DFT results

half-Heusler TiCoAs (F-43m), at 8 GPa / PBEsol (remark: without LO-TO splitting) / top zone-centre optical mode 315 1/cm
CsGaTe2 (C2) / r2SCAN / calculated bandgap 1.9 eV
HfS3 (P21/m), -1.5% uniaxial strain along [010] / optB88-vdW / atomic volume 21 Å^3/atom
Fe3PbSn2 (P6/mmm) / PBEsol (remark: not the ground state) / lowest Γ-point phonon frequency excluding acoustic modes (imaginary reported as negative) 72.54 1/cm
Li7TaO6 (R3), uniaxially strained by +2.4% along [0001] / HSE06 / calculated Eg^dir 6.299 eV
tantalum(V) oxide (Pbam) / BEEF-vdW / energy difference ΔE with respect to the Cmmm phase 56.87 meV atom⁻¹
Mo3C (Immm) / PBEsol / atomic volume 13 Å^3/atom
SrZrP2O8 (C2/m) / r2SCAN / calculated bandgap 4.7 eV
LaZnHfAs3 (P2_1/m) / TM / near-Fermi-level density of states (DOS, window half-width ≈ 0.4 eV) 0.141 states/eV per atom
BaAgPSe3 (P2_1/m) / HSE06 (remark: doubtful: it includes the strain energy of another functional's geometry) / ΔHf -0.7 eV atom⁻¹
bismuth oxyselenide (I4/mmm), -3% biaxial strain parallel to (110) / WC / atomic volume 17 Å^3/atom [experiment: unstrained Bi2O2Se (I4/mmm): volume = 18.49 Å³/atom (diffraction)]
CoFBr (P2_1/m) / HSE06 (remark: doubtful: it includes the strain energy of another functional's geometry) / ΔHf -1.8 eV atom⁻¹
KMgAuSe2 (P2/c) / r2SCAN+D3(BJ) / orientationally averaged electronic relative permittivity εr,∞ 4.768 / mean long-wavelength refractive index 2.184
Ag2CuAsS4 (I-42m) / MACE-MPA-0 (machine-learned potential) / ΔHf -0.1 eV atom⁻¹
Hg2Mg2Se3Te (P-4m2), -0.8% biaxial strain parallel to (100) / r2SCANh / calculated bandgap 1.1 eV
Ga3AlN3P (P3m1) / PET-OMat-S (machine-learned potential) / polycrystalline shear modulus in the Voigt-Reuss-Hill approximation 72.89 GPa / Young's modulus (Voigt–Reuss–Hill average) 183.7 GPa / elastic stiffness coefficient c11 217.6 GPa / elastic stiffness coefficient c12 77.76 GPa / elastic stiffness coefficient c13 68.36 GPa / elastic stiffness coefficient c33 290.1 GPa
silicon dioxide (Ibam), -3.6% biaxial strain parallel to (010) / rigid-ion Morse (force field) / atomic volume 12 Å^3/atom [experiment: unstrained SiO2 (P3221): volume = 12.57 Å³/atom (diffraction)]
Ti2VC2Si (P3m1) / r2SCAN+SOC / atomic volume 11 Å^3/atom
Zr3SnO8 (Cm) / PET-OMat-S+D3(BJ) (machine-learned potential) / largest normal-mode wavenumber at the simulation cell's Brillouin-zone center 821.8 1/cm / excess enthalpy over a mechanical mixture of C2/m SnO2 and C2/m ZrO2 -1.918 meV atom⁻¹
SrSn5 (P6/mmm) / PBEsol / bulk modulus 45 GPa
Ba2Rh2Zn (R-3m) / r2SCAN+SOC / atomic volume 33 Å^3/atom
KTl2TaO4 (Cm), -1% biaxial strain parallel to (001) / HSE06 / calculated Eg^dir 4.074 eV
CoNi2Cu (R-3m) / r2SCAN / ΔHf 0.0 eV atom⁻¹
LiInCu4 (F-43m) / r2SCAN / near-Fermi-level density of states (DOS, window half-width ≈ 0.2 eV) 0.415 states/eV per atom
WNb2VC4 (Pmm2) / HSE12s / calculated bandgap 0.0 eV
HfSSe (P3m1), -2% biaxial strain parallel to (0001) / r2SCAN+D3(BJ) / lattice parameter along the a axis 3.617 Å / lattice parameter c 24.38 Å / ρ 6.962 g/cc / mean nearest-neighbour distance 2.577 Å / distance from sulfur to the closest atom in its first coordination shell 2.524 Å / maximum first-shell bond length around sulfur 2.538 Å
TbRu2B2 (I4/mmm) / LDA / magnetization M 0.0 μB per atom
In4AlGaP2Sb4 (P1) / PET-OMat-S (machine-learned potential) / ΔHf -0.2 eV atom⁻¹
NiWTe (P3m1) / optB88-vdW / calculated bandgap 0.0 eV
Ti2BC (Amm2) / N12 / ΔHf -0.8 eV atom⁻¹
PtAgCu3 (R3m) / MACE-MPA-0 (machine-learned potential) / ΔHf 0.0 eV atom⁻¹
ReAlSn (P4/nmm) / HSE06 / calculated Eg^dir 1.262 eV